InFe (space group P4/mmm, no. 123) was studied in MACE-MPA-0 (machine-learned potential) (remark: without LO-TO splitting), where its top optical phonon equals 181 cm-1.
Within hybrid DFT (HSE06), KFr2SbH2F4 (space group I4/mmm, no. 139) (remark: without LO-TO splitting) is found to have a top optical phonon of 1163 cm-1.
MgLa2SnO6 (space group R-3) was studied in hybrid DFT (HSE06) (remark: without LO-TO splitting), where its top optical phonon equals 690 cm-1. Experimentally, MgLa2SnO6 (P21/c) has a highest zone-centre phonon of 668.6 cm⁻¹ (powder, Raman).
ordered CsTaTe0.5S0.5Se2 (space group P1, no. 1) (in the Cs2V2TeSSe4 lattice) was studied in DFT (PBEsol) (remark: without LO-TO splitting), where its top optical phonon equals 394 cm-1.